1. K₄MnCl₆(022̄1) surface (space group R3̄c, rhombohedral): r2SCAN+U+rVV10 surface formation energy 0.33 J m⁻²
2. Ti₄Mn₂C (space group Fd3̄m, cubic): DFT (r2SCAN) ρ_calc 5.31 g/cm³, signed distance to the hull of all other phases (positive above) 48 meV per atom, E_coh 5.03 eV per atom, Fermi-level density of states 0.72 per eV per atom
3. Ca3N2 (space group Ia-3), (111) surface: DFT (r2SCAN) IP 2.38 eV
4. BaIrGa (space group P4/nmm, tetragonal): r2SCAN+rVV10 bulk modulus B 35 GPa
5. BaSbTe₃ (space group P2₁2₁2₁, orthorhombic): HSEsol calculated E_g 0.67 eV
6. CuZrO₃ (space group P2₁/c, monoclinic): DFT (r2SCAN) mean atomic volume 11.4 Å³ per atom
7. half-Heusler LiInSn: r2SCAN+rVV10 mean atomic volume 25.0 Å³ per atom; vs experimental value: volume 24.80 Å³/atom (diffraction)
8. ordered K₀.₇₅Li₀.₂₅Ge (space group Pnma, orthorhombic): DFT (r2SCAN) calculated E_g 1.58 eV
9. TiNb₂O₄ (space group P1̄, triclinic): r2SCAN+U heat of formation -2.71 eV per atom
10. Co6Pd3C (space group Fmmm): DFT (r2SCAN) heat of formation 0.19 eV per atom
11. Rb₈Sr₆Lu₆SnTe₇O₄₂ (space group R3̄, rhombohedral): hybrid DFT (HSE06) calculated E_g 3.72 eV
12. Cr2Mn4GeSiC2 (space group Amm2): DFT (r2SCAN) ρ_calc 6.42 g/cm³, signed distance to the hull of all other phases (positive above) 13 meV per atom, E_coh 4.52 eV per atom, Fermi-level density of states 0.36 per eV per atom
13. spinel Co₃S₄, double counting: fixed, bands: r2scan, kelvin: 600: r2SCAN+DMFT at 600 K with a fixed double counting magnetic-ion character at the poorer band edge in DMFT, set to 0 if gapless or if a wide band determines the gap 0.00 %
14. SbN (space group Pca2₁, orthorhombic): SCAN heat of formation 0.40 eV per atom
15. BaZnO₂ (space group P3₁21, trigonal): DFT (r2SCAN) magnetization M 0.00 μB per atom
16. TiWB₂ (space group I4₁md, tetragonal): DFT (r2SCAN) (remark: with spin-orbit coupling) signed distance to the hull of all other phases (positive above) 41 meV per atom